Simulation summary

According to PET-MAD-S 1.6 (machine-learned potential), Zr<sub>2</sub>CSn MAX phase [No. 194] (remark: without LO-TO splitting) has a highest optical phonon frequency at Γ of 542 cm⁻¹.
According to PET-OMAD-S+D3(BJ) (machine-learned potential), MgZnO2 [Cm] (-1.5% biaxial strain in the (001) plane) has an atomic volume of 11.5 Å³ per atom.
According to GFN1-xTB (tight binding), Ge<sub>5</sub>Si<sub>7</sub> [No. 8] has a G<sub>H</sub> of 40.27 GPa, a Hill Young's modulus E<sub>H</sub> of 103.2 GPa, a Poisson's ratio ν<sub>H</sub> in the Hill approximation of 0.282, an empirically estimated Vickers hardness of 6.081 GPa, a longitudinal wave speed c<sub>L</sub> in a polycrystal of 6.261 km s⁻¹ and a polycrystalline shear wave velocity of 3.451 km s⁻¹.
At the PBE level, Cd<sub>2</sub>MgSSe<sub>2</sub> [No. 44] shows a mass density of 4.431 g/cc, an average nearest-neighbor distance of 2.555 angstrom, a unit-cell edge length a of 4.266 angstrom, a lattice constant b of 12.82 angstrom, a c-axis length of 6.016 angstrom and an average nearest-neighbor distance at the 4-coordinate Mg site of 2.543 angstrom.
According to r2SCAN+SOC, Hg<sub>2</sub>SeTe [No. 160] has an atomic volume of 32.2 Å³ per atom.
At the PBEsol level, NbZrTi<sub>2</sub>Ge<sub>2</sub>Si<sub>6</sub> [No. 21] (ε<sub>biax</sub> = -1.6% in the (010) plane) shows an atomic volume of 14.6 Å³ per atom.
At the PBEsol level, Na2CO3 [C2/m] (+1.5% biaxial strain in the (001) plane, other dimensions held) shows an E<sub>strained</sub> − E<sub>unstrained</sub> of 2.249 meV/atom and a mean in-plane stress σ<sub>∥</sub> (positive = tensile) of 2.013 GPa.
According to PBE, HGaO<sub>2</sub> [No. 58] has a formation energy of -1.52 eV/atom. Experiment gives HGaO2 (Pnma) a formation enthalpy of -705.1 kJ/mol (powder, from solubility measurements and heat-capacity entropy).
At the LDA level, Co<sub>4</sub>NbTa [No. 166] (ferromagnetic) (remark: doubtful: it includes the strain energy of another functional's geometry) shows a formation energy of -0.29 eV/atom.
According to PBE, Pd<sub>2</sub>Ru<sub>2</sub>GeSi<sub>3</sub> [No. 6] has a formation energy of -0.50 eV/atom.
According to optB88-vdW, L12 Ag<sub>3</sub>Mg (+1.5% equibiaxial strain in (001), other strain components zero) has an electronic DOS in a window of about ±0.2 eV centered on the Fermi energy of 0.287 states/eV per atom, a mean Fermi speed of 13.05 10⁵ m/s, an E<sub>strained</sub> − E<sub>unstrained</sub> of 4.566 meV/atom and a mean in-plane stress σ<sub>∥</sub> (positive = tensile) of 2.589 GPa.
According to PBEsol, Ag2Al2SeS3 [C2] (+1.5% biaxial strain in the (001) plane) has a maximum distance from Ag to its first-shell neighbors of 2.630 angstrom and a (001) out-of-plane strain of -1.807 %.
At the PBE level, ScLuSi<sub>2</sub>O<sub>7</sub> [No. 5] shows an atomic volume of 12.3 Å³ per atom.
At the PET-OMat-S (machine-learned potential) level, Pd<sub>4</sub>GeSi<sub>3</sub> [No. 6] shows an atomic volume of 15.5 Å³ per atom.
At the HSE06 level, In2PAs [P-4m2] (+1.5% uniaxial strain along [001]) shows a computed direct band gap of 0.859 eV.
According to PBE, SnSeTe [No. 156] has an electronic DOS in a window of about ±0.2 eV centered on the Fermi energy of 0.508 states/eV per atom and a mean Fermi speed of 7.223 10⁵ m/s.
According to PET-OMAD-S (machine-learned potential), Cd<sub>10</sub>SrBa [No. 191] has a bulk modulus B<sub>0</sub> of 47 GPa.
According to LDA, Sn [No. 194] has an electronic DOS in a window of about ±0.2 eV centered on the Fermi energy of 0.029 states/eV per atom, a G<sub>H</sub> of 27.76 GPa, a Hill Young's modulus E<sub>H</sub> of 69.32 GPa, a single-crystal elastic constant C11 of 85.96 GPa, a single-crystal elastic constant C12 of 29.18 GPa and a single-crystal elastic constant C13 of 21.82 GPa. In experiments on Sn (I41/amd), the Young's modulus is 44.3 GPa (tensile). In experiments on Sn (tetragonal, I41/amd), the shear modulus is 18.4 GPa.
According to MACE-MPA-0 (machine-learned potential), Zn4SeSTe2 [No. 10] (remark: without LO-TO splitting) has a highest optical phonon frequency at Γ of 184 cm⁻¹.
According to PET-OMAD-S (machine-learned potential), Al<sub>7</sub>Ni [No. 139] (ε<sub>biax</sub> = +3.6% in the (001) plane) has a lowest ω<sub>opt</sub>(Γ) (< 0 if imaginary) of 20.02 cm⁻¹.
According to MACE-MPA-0 (machine-learned potential), GaAg<sub>2</sub> [No. 189] has an atomic volume of 17.3 Å³ per atom.
According to MACE-MPA-0 (machine-learned potential), AgLi2Sb [Fm-3m] (remark: without LO-TO splitting) has a highest optical phonon frequency at Γ of 289 cm⁻¹.
According to PBEsol, V<sub>2</sub>MgO<sub>4</sub> [No. 141] has a computed energy gap of 0.00 eV.
At the optB88-vdW level, TaSi [No. 225] (remark: without LO-TO splitting) shows a highest optical phonon frequency at Γ of 348 cm⁻¹.